First-principles data

hybrid DFT (HSE06) predicts that RbMgBiCl6 in P312 has an atomic volume of 33 Å³/atom.

SevenNet-l3i5 (machine-learned potential) predicts that ordered Mo0.25W0.75Co2 in P-4m2 has an atomic volume of 12 Å³/atom.

DFT-PBEsol predicts that Rh7Ni2 in P-31m has an atomic volume of 13 Å³/atom.

PET-OMAD-S (machine-learned potential) predicts that KHfS2 in R-3m has an atomic volume of 21 Å³/atom.

HSE06+D3 gives ZrS3 in Cmcm an atomic volume of 21 Å³/atom.

DFT (r2SCAN) predicts that ordered Cs1.5K1.5Bi in P3m1 has an atomic volume of 52 Å³/atom.

DFT (r2SCAN) predicts that Ba2SeH2 in I4/mmm (uniaxial strain ε = -1.6% along [100]) has an atomic volume of 24 Å³/atom.

DFT-PBEsol predicts that Na2TeF6 in P-31m (P-31m ordered phase, 67% dissimilar pairs) has an atomic volume of 15 Å³/atom.

DFT (LDA) predicts that Sb2Te3 in P2_1/m has an atomic volume of 32 Å³/atom. Experimentally, Sb2Te3 (R-3m) has a volume of 31.24 Å³/atom (diffraction).

r²SCAN+SOC gives Hf6C in P-31m an atomic volume of 20 Å³/atom.

PET-OMat-S (machine-learned potential) gives Zr5Ru4In in P4/mmm an atomic volume of 19 Å³/atom.

rev-vdW-DF2 predicts that VZr2S3Se3 in R3 has an atomic volume of 22 Å³/atom.